Calculations on Ag2YMg [P6_3/mmc] with MACE-MPA-0 (machine-learned potential) yield a K0 of 64 GPa.
Calculations on Fe4Co4Mn [I4/mmm] with MEAM (force field) yield a K0 of 184 GPa.
Calculations on SrCuSeF [P4/nmm] with DFT (PBEsol) yield a K0 of 68 GPa.
With MACE-MPA-0+D3(BJ) (machine-learned potential), we obtain for Al5Sb3As2 [C2] a K0 of 68 GPa.
With DFT (PBEsol), we obtain for Ti2LaBaN5 [P4/mmm] a K0 of 159 GPa.
Calculations on MoNb3N2 [P3m1] with hybrid DFT (HSE06) yield a K0 of 267 GPa.
Calculations on YLu2TaO7 [Cmcm] with SevenNet-0 (machine-learned potential) yield a K0 of 166 GPa.
With DFT (PBEsol), we obtain for CaWO4 (calcium wolframate) [I4_1/a] a K0 of 82 GPa. As measured, it has a bulk modulus of 77 GPa (scheelite, powder, high-pressure X-ray diffraction).
With DFT (r2SCAN), we obtain for Sr2BiI [P4/mmm] (on the lattice of Ca2BiI) a K0 of 49 GPa.
Calculations on Pb4ZnS4Se [P1] with PET-OMat-S (machine-learned potential) yield a K0 of 31 GPa.
With SevenNet-0 (machine-learned potential), we obtain for In8N2AsP3Sb2 [C2] a K0 of 54 GPa.
With DFT (r2SCAN), we obtain for IrRu5W2 [Amm2] a K0 of 343 GPa.